Formula; Space group; System; Method; Remark; Result; measured
CoCuFeTi; P4mm; -; GGA-PBE; -; magnetic moment 0.7 Bohr magnetons per atom; -
CaF2I2Zn; R-3m; -; PBE0@PBE; -; calculated direct band gap 5.560 eV; -
AgCeSb2; P4/nmm; -; SevenNet-l3i5 (machine-learned potential); -; ΔEf -0.7 eV per atom; -
HfSTe; R3m; -; GGA-PBEsol; -; average volume per atom 25 A^3/atom; -
orthorhombic barium titanium oxide; -; under uniaxial strain of +3% in the [010] direction, other dimensions fixed; GGA-PBEsol; without LO-TO splitting; highest Γ-point phonon frequency 524 cm-1; unstrained BaTiO3 (Amm2): highest zone-centre phonon 532 cm⁻¹ (Raman scattering)
LiS2Sb; C2/c; +1.6% [010] uniaxial strain; r²SCAN+D3(BJ); -; average volume per atom 21 A^3/atom; -
Ir2Ni2SiGe3; Pm; -; GGA-PBE; -; average volume per atom 15 A^3/atom; -
N3Sc2Y; I4/mmm; -; LAK; -; hole effective mass (harmonic mean over directions) 0.377 m0; -
HfN2W; P4/mmm; -; SevenNet-l3i5 (machine-learned potential); -; average volume per atom 11 A^3/atom; -
GeO6Si2; C2; -; GW (G0W0 from PBE); -; calculated E_gap 7.6 eV; -
Mo2SSe2Te; P3m1; -; rev-vdW-DF2; -; average volume per atom 21 A^3/atom; -
wurtzite InSb; P63mc; -; DFT-LDA; doubtful; "elastic constant C44 17.18 GPa; isotropic Poisson ratio (VRH) 0.312; hardness (Vickers, empirical estimate) 3.036 GPa; vL (polycrystal) 3.566 km s⁻¹; transverse wave speed cT in a polycrystalline solid 1.865 km s⁻¹; Debye temperature from elastic constants 191.8 K"; "InSb (F-43m): Knoop hardness 2.16 GPa, longitudinal speed of sound 3.7 km/s, transverse speed of sound 1.91 km/s (293 K), Debye temperature 200 K (calorimetric, limit at 0 K); InSb (sphalerite, F-43m): Poisson's ratio 0.27"
cubic strontium hafnium oxide; Pm-3m; -; PBE0@PBE; -; calculated E_gap 6.3 eV; band gap 6.1 eV (cubic perovskite)
Ge2NbNiSi2; C2; -; GGA-PBEsol; -; average volume per atom 15 A^3/atom; -
RuS2 (ruthenium(IV) sulfide); Pnnm; -; r²SCAN+D3(BJ); -; energy difference ΔE vs. the pyrite-type (Pa-3) polymorph 37.91 meV atom⁻¹; -
forsterite (Mg2SiO4); Pnma; at 5 GPa; PET-OMat-S+D3(BJ) (machine-learned potential); -; average volume per atom 10 A^3/atom; Mg2SiO4 (Pnma) at ambient pressure: volume 10.37 Å³/atom (295 K, diffraction)
NbO6Pb2Ru; P4/mmm; -; optB86b-vdW; doubtful: it includes the strain energy of another functional's geometry; ΔEf -1.7 eV per atom; -
Al2AsN; Pmn2_1; -; GGA-PBE; -; average volume per atom 16 A^3/atom; -
N2ScY; P4/mmm; -; PET-MAD-S 1.6 (machine-learned potential); without LO-TO splitting; highest Γ-point phonon frequency 514 cm-1; -
OsPTi; P-62m; -; r2SCAN meta-GGA; -; "a-axis lattice constant 6.236 Å; unit cell dimension c 3.708 Å; ρ_calc 10.73 g/cc; nearest-neighbor distance averaged over all atoms 2.453 Å; shortest Os–X distance (X in the first shell) 2.370 Å; largest Os–ligand distance in the first coordination shell 2.930 Å"; a = 6.285, c = 3.625 Å (ordered Fe2P type)
FeMn4Ni5; P4/mmm; -; r2SCAN meta-GGA; -; "N(E) within ~0.2 eV of EF 0.511 states/eV per atom; spin polarisation of the electronic states near the Fermi level -49.75 %; maximum local spin moment 3.666 Bohr magnetons"; -
Nb2S2SeTe; P3m1; -; WC; -; N(E) within ~0.2 eV of EF 1.022 states/eV per atom; -
Co2MnNi; P4/mmm; -; DFT-LDA; -; magnetic moment 0.8 Bohr magnetons per atom; -
CdZnSSe; Pmm2; +2.25% biaxial strain in the (100) plane; Stillinger-Weber (force field); -; average volume per atom 24 A^3/atom; -